## InP [P6₃/mmc, #194]
revPBE results
N(E) within ~0.2 eV of E_F: 0.364 states/eV per atom
Fermi-surface average of v_F: 6.365 10⁵ m/s

## TaNbW₂S₈ [Pmm2, #25], under biaxial strain of +4.5% in the (010) plane, other dimensions fixed
PBE+D3(BJ) results
remark: doubtful
N(E) within ~0.4 eV of E_F: 0.397 states/eV per atom

## AlB2N3 [Cmc21], at 16 GPa
optB88-vdW results
V/N: 6.9 Å3/atom

## TaNbO₅ [Pmm2, #25]
PBE results
V/N: 12.8 Å3/atom

## SnSe, 2D sheet
LDA results
remark: doubtful
ionization potential: 5.83 eV

## InGa₂PAs₂ [P3m1, #156]
TPSS results
remark: doubtful: it includes the strain energy of another functional's geometry
E_f: -0.25 eV per atom

## Cd₄S₃Se [P3m1, #156]
r²SCAN results
E_f: -0.81 eV per atom

## Nb3ZrO8 [I-42m], +1.5% biaxial strain in the (110) plane, other dimensions held
PBE results
remark: doubtful
N(E) within ~0.4 eV of E_F: 0.721 states/eV per atom

## K₃Fe₂Cl₇ [I4/mmm, #139]
HSE06 results
maximum site-projected spin moment: 3.683 Bohr magnetons

## HfCoVSi₂ [I4̄m2, #119]
PBEsol results
V/N: 14.1 Å3/atom

## SnGe₂Si₃N₈ [Pm, #6], (010) biaxial strain, ε = -1.2%
HSE06@PBE results
calculated band gap: 3.82 eV

## In₃PAsSb [P3m1, #156], shear strain of +3% between the [11̄00] and [0001] directions
PBEsol results
ΔE vs. the undeformed cell: 1.761 meV/atom
τ_shear: 0.646 GPa

## Sn₃S₄Se₂ [P3̄m1, #164], P3̄m1 ordering, 33% unlike pairs
PET-MAD-S 1.6+D3(BJ) (machine-learned potential) results
V/N: 23.9 Å3/atom

## chalcopyrite AgAlSe₂, (100) biaxial strain, ε = -3%
PBE results
ΔE vs. the undeformed cell: 8.145 meV/atom
mean in-plane normal stress in the tension-positive convention: -1.731 GPa

## KMgWNbO₆ [F4̄3m, #216]
PET-OMat-S (machine-learned potential) results
minimum optical phonon frequency ω_min at the Γ point (imaginary modes negative): -219.5 cm-1

## YAlO₃ [Imma, #74], -0.75% uniaxial strain parallel to [001]
PBE results
V/N: 10.3 Å3/atom
observed: unstrained YAlO3 (P63/mmc): volume = 12.34 Å³/atom (diffraction)